* WMoN2 [No. 187], under biaxial strain of +2% in the (0001) plane, other dimensions fixed: PET-MAD-S 1.6 (machine-learned potential) (remark: without LO-TO splitting) highest zone-center phonon 479 cm⁻¹
* AgBr [No. 225], constrained to the AgCl lattice: PBE (remark: without LO-TO splitting) highest zone-center phonon 115 cm⁻¹; vs observed: unstrained AgBr (rock-salt, Fm-3m): zone-centre TO phonon = 79.6 cm⁻¹
* ZrRuN2 [No. 166]: PBE (remark: without LO-TO splitting) highest zone-center phonon 571 cm⁻¹
* LiMg7 [No. 187]: PBEsol (remark: without LO-TO splitting) highest zone-center phonon 286 cm⁻¹
* CaSrHf2O6 [P4/mmm], at 3 GPa: PET-OMat-S (machine-learned potential) (remark: without LO-TO splitting) highest zone-center phonon 828 cm⁻¹
* CaCdSbI [No. 25], 1 GPa: r2SCAN (remark: without LO-TO splitting) highest zone-center phonon 218 cm⁻¹
* cubic perovskite CaMoO3, 3 GPa: PET-OMAD-S (machine-learned potential) (remark: without LO-TO splitting) highest zone-center phonon 711 cm⁻¹
* NaCl-type InP: PBEsol (remark: without LO-TO splitting) highest zone-center phonon 173 cm⁻¹; vs observed: InP (zinc blende (B3), F-43m): highest zone-centre phonon = 306.9 cm⁻¹ (confocal micro-Raman)
* Si2GeSn [No. 115]: GFN1-xTB (tight binding) (remark: without LO-TO splitting) highest zone-center phonon 351 cm⁻¹
* GaBP2 [R3m]: r2SCAN (remark: without LO-TO splitting) highest zone-center phonon 729 cm⁻¹
* NbTaC2 [No. 123]: PBE (remark: without LO-TO splitting) highest zone-center phonon 596 cm⁻¹
* TaPd3 [No. 221]: r2SCAN (remark: without LO-TO splitting) highest zone-center phonon 201 cm⁻¹
* Mg2Si [Fm-3m]: PBEsol (remark: without LO-TO splitting) highest zone-center phonon 281 cm⁻¹; vs observed: highest zone-centre phonon = 266.9 cm⁻¹ (300 K, infrared-active TO mode)
* GeSi2 [No. 156]: Tersoff (force field) (remark: without LO-TO splitting) highest zone-center phonon 513 cm⁻¹
* NiSnBi2O8 [C2/m]: PET-OMat-S (machine-learned potential) (remark: without LO-TO splitting) highest zone-center phonon 619 cm⁻¹
* SiGeO4 [No. 65], (001) in-plane biaxial strain of -2.25%: PBEsol (remark: without LO-TO splitting) highest zone-center phonon 919 cm⁻¹
* L12 Cu3Au [Pm-3m]: EAM (force field) (remark: without LO-TO splitting) highest zone-center phonon 223 cm⁻¹
* GeSi4C4Sn [No. 44]: MACE-MPA-0 (machine-learned potential) (remark: without LO-TO splitting) highest zone-center phonon 732 cm⁻¹
* NbTiO4 [Cmmm]: PBE (remark: without LO-TO splitting) highest zone-center phonon 628 cm⁻¹
* CuOsCa2O6 [No. 225]: MACE-MPA-0 (machine-learned potential) (remark: without LO-TO splitting) highest zone-center phonon 720 cm⁻¹
* GaAlPSb [No. 25], (010) in-plane biaxial strain of +2%: PBEsol (remark: without LO-TO splitting) highest zone-center phonon 386 cm⁻¹
* rhombohedral Sb [No. 166], (0001) in-plane biaxial strain of -2%: SevenNet-0 (machine-learned potential) (remark: without LO-TO splitting) highest zone-center phonon 144 cm⁻¹; vs observed: Sb (R-3m): highest zone-centre phonon = 150 cm⁻¹ (at room temperature, by Raman spectroscopy, on crystalline antimony of 99.999% purity)
* GaBAs2 [No. 160], constrained to the GaBP2 lattice: PET-OMAD-S (machine-learned potential) (remark: without LO-TO splitting) highest zone-center phonon 720 cm⁻¹
* PbSnSeTe [No. 160], 1 GPa: PBEsol (remark: without LO-TO splitting) highest zone-center phonon 126 cm⁻¹